Computed values

| Crystal | Symmetry | System | Functional | Remark | Result | expt. |
|---|---|---|---|---|---|---|
| hexagonal W2Se3Te | P-6m2, hexagonal | neutral W vacancy (site 3 of 3), 36-atom cell | LDA | - | net spin moment of the cell 0.000 μB; largest spin moment on one atom 0.000 μB | - |
| monoclinic BeAs2 | P21/c, monoclinic | - | PBEsol | - | computed band gap 0.69 eV | - |
| monoclinic Ba3TaSn2O9 | P2/m, monoclinic | neutral O vacancy (site 1 of 4), 30-atom cell, from the pure elements | PBEsol | - | formation energy 2.49 eV | - |
| tetragonal calcium tungstate | I41/a, tetragonal | - | PBEsol | - | volume 12.8 Å³/atom | volume 13.02 Å³/atom (298 K, diffraction) |
| Y4Sc3GaC4O4 | Pm | - | r2SCAN | - | density 4.636 g/cm³; mean distance to the nearest neighbour 2.177 Å; lattice constant a 6.095 Å; lattice constant b 3.532 Å; lattice constant c 11.38 Å; β of the conventional cell 100.5 ° | - |
| Cu2CdSiS2Se2 | Fmm2 | - | BEEF-vdW | - | mean electron effective mass 0.15 m_e | - |
| Ta2W2S3Se5 | Pm | - | r²SCAN+D3(BJ) | - | lattice constant a 5.758 Å; lattice constant b 3.324 Å; lattice constant c 12.81 Å | - |
| Ba2Pd3As3 | Immm | neutral Ba vacancy (next to 6 As and 8 Pd), 32-atom cell | GAM | - | density of states within about 0.4 eV of the Fermi level 0.452 states/eV per atom | - |
| tetragonal YRu2Zn2C | P4/mmm, tetragonal | neutral H at an interstitial site, 24-atom cell, from the pure elements | r2SCAN | - | formation energy 0.01 eV | - |
| wurtzite indium nitride | - | Rh substituting for In, 1 in 18 | OFR2 | doubtful: it includes the strain energy of another functional's geometry | substitution energy 3.21 eV | - |
| TaNi3 | P63/mmc | neutral Ta vacancy, 24-atom cell, Ni-rich | r2SCAN | - | formation energy 1.43 eV | - |
| orthorhombic Hf4SiN2 | Cmcm, orthorhombic | Al substituting for Si, 1 in 4 | rev-vdW-DF2 | doubtful: it includes the strain energy of another functional's geometry | substitution energy 1.03 eV | - |
| rhombohedral Eu2Ir3Pt | R-3m, rhombohedral | - | mBEEF | - | net magnetic moment 2.17 μB/atom | - |
| IrCo4Al5 | Cmmm | (100) surface, 8.1 Å film | r²SCAN+rVV10 | - | surface energy 2.61 J/m2 | - |
| TiNi5Si | P4/mmm | neutral Ni-on-Ti antisite, 28-atom cell, from the pure elements | PBEsol | - | formation energy 2.31 eV | - |
| cubic Sr2MgZn (110) | Fm-3m, cubic | 8.4 Å film | PBEsol | - | computed band gap 0.00 eV | - |
| tetragonal RbLi2F3 (100) | I4/mmm, tetragonal | 9.6 Å film | optPBE-vdW | - | electron affinity 1.71 eV | - |
| PbSn2SSe2 | I4/mmm | - | LDA | doubtful: it includes the strain energy of another functional's geometry | formation energy -0.55 eV/atom | - |
| tetragonal MgIn12Sn3 | P4/mmm, tetragonal | neutral In vacancy (site 1 of 5), 32-atom cell, from the pure elements | PBEsol | - | formation energy 0.43 eV | - |
| monoclinic Ge5Si3C6 | Cm, monoclinic | - | r2SCAN | - | lattice constant a 23.69 Å; lattice constant b 3.258 Å; lattice constant c 4.741 Å | - |
| graphite (carbon) | P63/mmc, hexagonal | S substitutional (site 1 of 2), 1 in 48 | rVV10 | doubtful: the cell's symmetry or starting geometry may have kept it from a lower structure | substitution energy 5.38 eV | - |
| MgHg4Zn3S8 | P3m1 | - | SCAN+rVV10 | - | computed widest gap near the Fermi level 0.719 eV; computed gap between filled and empty levels 0.719 eV | - |
| monoclinic Pb2Sn2STe3 | C2/m, monoclinic | - | r2SCAN | - | lattice constant a 7.740 Å; lattice constant b 4.467 Å; lattice constant c 14.78 Å; density 7.039 g/cm³; mean distance to the nearest neighbour 3.120 Å; mean distance from Te to its 6 nearest neighbours 3.201 Å | - |
| orthorhombic Ti3Ni (001) | Cmcm, orthorhombic | 8.2 Å film | HSE06 | - | computed band gap 0.00 eV | - |
| monoclinic Zr2N2O (110) | C2/m, monoclinic | 11.7 Å film | vdW-DF2 | - | electron affinity 3.62 eV | - |
| In2Si2Te5S | - | 2D form | r2SCAN | doubtful | electron affinity 4.51 eV | - |
| orthorhombic TaMo4N5 | Amm2, orthorhombic | neutral N self-interstitial, 50-atom cell, from the pure elements | r2SCAN | - | formation energy 4.23 eV | - |
| IrPtGe4 | - | (110) film, about 8 Å thick, with Pd for the outermost Ir | HSE06 | - | density of states within about 0.2 eV of the Fermi level 0.324 states/eV per atom | - |
| protactinium tetrachloride | - | slab cut parallel to the (001) plane, about 8 Å thick, with I for the outermost Cl | SCAN+rVV10 | - | net magnetic moment 0.20 μB/atom | - |
| Zr2O | - | slab cut parallel to the (010) plane, about 8 Å thick, with Hf for the outermost Zr | r2SCAN | - | work function 3.98 eV | - |
| triclinic Y6SnP2S3 | P-1, triclinic | neutral antisite S on the P sublattice, 36-atom cell | HSE06 | - | density of states within about 0.4 eV of the Fermi level 0.274 states/eV per atom | - |
| orthorhombic TaWMo2 (010) | Imm2, orthorhombic | 6.7 Å film | r2SCAN | - | mean distance to the nearest neighbour 2.701 Å; distance between the film's outermost nuclei 4.492 Å; shortest distance between two atoms 2.669 Å | - |